| compound | symmetry | system | theory | volume per atom [A^3/atom] | lab value |
|---|---|---|---|---|---|
| cubic ThFe2 | Fd-3m, No. 227 | at 9 GPa | r2SCAN+rVV10 | 16 | ThFe2 (I4/mmm) at ambient pressure: volume = 26.69 Å³/atom (diffraction) |